Calculated properties

Task: estimate the HSE06 result for monoclinic PbTi3O7 [P2_1/m, no. 11].
Answer: electronic part of the relative permittivity (ε_el) 5.35, min ω_opt(Γ) 51 cm-1 and wavenumber of the highest vibrational mode at the Brillouin zone center with TO–LO splitting 931 cm-1

Task: estimate the r2SCAN result for Ga-I (spin-orbit: if heavy).
Answer: r2SCAN square-wire resistivity ρ (w = 8 nm, T = 300 K, any SOC correction included) 15.6 μΩ cm

Q: What does r2SCAN give for rhombohedral InRhO3 [R-3, no. 148]?
A: The ρ is 7.55 g/cm^3, the E_hull (compound itself excluded from the hull) is 62 meV/atom and the cohesive energy is 4.58 eV/atom.

In experiments on NdOCl (P4/nmm), the formation enthalpy is -241.7 kcal/mol (298 K).
Task: estimate the PBE0 result for NdOCl [P4/nmm].
Answer: E_f -3.24 eV/atom

Q: What does r2SCAN give for monoclinic Li5AgIn4Al2Te12 [C2, no. 5]?
A: The K_0 is 30 GPa.

Q: What does r²SCAN+U give for orthorhombic LaCrO3 [Pnma, no. 62]?
A: The total magnetic moment per atom is 0.00 Bohr magnetons per atom.

Q: What does r²SCAN+rVV10 give for the (11-23) surface of rhombohedral NOF3 [R3m, no. 160]?
A: The γ_surf is 0.05 J/m².

Q: What does r²SCAN+U give for monoclinic PbCoSiO4 [Cc, no. 9]?
A: The shear modulus G is 30 GPa and the elastic modulus is 79 GPa.

Task: estimate the r²SCAN+rVV10 result for the (01-12) surface of trigonal CsSbP2S6 [P3, no. 143] (remark: perhaps lowered by a distortion).
Answer: γ_surf 0.28 J/m²

Q: What does r2SCAN give for rhombohedral IrBO3 [R-3c, no. 167]?
A: The calculated VBM–CBM gap is 2.10 eV.

Task: estimate the G₀W₀@r²SCAN result for trigonal GaBCH3F3 [P-3m1, no. 164] (gap: G0W0).
Answer: calculated minimum direct G0W0 band gap without excitonic effects 8.63 eV

Q: What does PBEsol give for the (201) surface of Sc3TiN3 [Cm]?
A: The γ_surf is 1.89 J/m².

Q: What does r²SCAN0 give for orthorhombic Tm2ZrO5 [Cmcm, no. 63]?
A: The electronic part of the relative permittivity (ε_el) is 3.31, the min ω_opt(Γ) is 88 cm-1 and the wavenumber of the highest vibrational mode at the Brillouin zone center with TO–LO splitting is 803 cm-1.

Measurements on NiO (Fm-3m) find a thermal conductivity of 30 W/(m K) (300 K).
Task: estimate the Boltzmann equation in PET-OMat, on a structure that the potential relaxed and DFT didn't result for rock-salt NiO (temperature: 300) (remark: without scattering by spins).
Answer: κ_L along b at 300 K (BTE, MLIP) 32.55 W/m-K and κ_ph ∥ c (300 K, BTE, ML potential) 32.55 W/m-K

Q: What does HSE06 give for monoclinic Ag5Mn4Ga5CrTe15 [Cm, no. 8]?
A: The total magnetic moment per atom is 0.13 Bohr magnetons per atom.

Task: estimate the r²SCAN+U result for Rh2WO6 [P321].
Answer: κ_ph,a (300 K, r2SCAN+U BTE) 13.34 W/m-K, lattice thermal conductivity along the b axis at 300 K (BTE, r2SCAN+U) 13.34 W/m-K, r²SCAN+U Boltzmann transport lattice thermal conductivity κ_lat along [001] at 300 K 19.61 W/m-K, maximum directional κ_L at 300 K from the r2SCAN+U phonon Boltzmann transport equation 19.61 W/m-K, thermal-conductivity-weighted median phonon mean free path Λ_50 at 300 K (Boltzmann transport, r2SCAN with Hubbard U) 145.0 nm and average lattice thermal conductivity of the isotopically pure crystal at 300 K (BTE, r2SCAN+U) 15.57 W/m-K

Task: estimate the r2SCAN result for the (010) surface of orthorhombic Ag2ScInS4 [Imma, no. 74].
Answer: γ_surf 0.53 J/m²

Q: What does r2SCAN give for trigonal ZrBeBC [P-3m1, no. 164]?
A: The E_f is -0.67 eV/atom.

Task: estimate the r²SCAN+rVV10 result for the (10-11) surface of Ti3Ru3AsP2 [P-62m].
Answer: γ_surf 2.07 J/m²

Q: What does r2SCAN give for the (001) surface of monoclinic Ga5Al7O17 [Cm, no. 8] (remark: may be polar)?
A: The γ_surf is 0.83 J/m².

Q: What does r²SCAN, of the electrons alone, at long wavelengths give for monoclinic Na3Sm5Rh5Ta3O24 [P2_1/m, no. 11]?
A: The real part of the refractive index is 2.635 and the birefringence is 0.046.

Q: What does r²SCAN, harmonic give for orthorhombic CaFeO3?
A: The min ω_opt(Γ) (r2SCAN, < 0 if imaginary) is 129 cm-1, the r2SCAN wavenumber of the highest optical mode at Γ excluding the non-analytical term is 566 cm-1, the lowest wavenumber of the cell-doubling phonons calculated with r2SCAN (negative if imaginary) is 93 cm-1, the largest imaginary phonon frequency (r2SCAN, given as negative, 0 if none) is 0 cm-1, the phonon cutoff frequency from r2SCAN is 622 cm-1 and the centre of gravity of the r²SCAN vibrational density of states is 321 cm-1.

Q: What does r2SCAN give for trigonal CaNb2CN2 [P-3m1, no. 164]?
A: The shear modulus G is 167 GPa and the elastic modulus is 404 GPa.

Task: estimate the HSEsol result for MgTe2 [Pnnm] (remark: without LO-TO splitting).
Answer: highest optical phonon frequency at Γ 236 cm-1